1. CMn16O48Si15 in #1: r2SCAN+U largest atomic magnetic moment 4.23 μ_B, magnetization 0.00 T, FM stabilisation energy against the most favourable competing order -13 meV per magnetic atom
2. α-O4Sr2V in #139: r²SCAN volume 13.1 Å3/atom [experiment: volume 13.22 Å³/atom (diffraction)]
3. LuGaGe2 (lutetium gallium germanide) in #123: r²SCAN K0 82 GPa
4. Ta-Pd-Pt compound TaPdPt2 in #59: r²SCAN net magnetic moment μ 0.00 μ_B/atom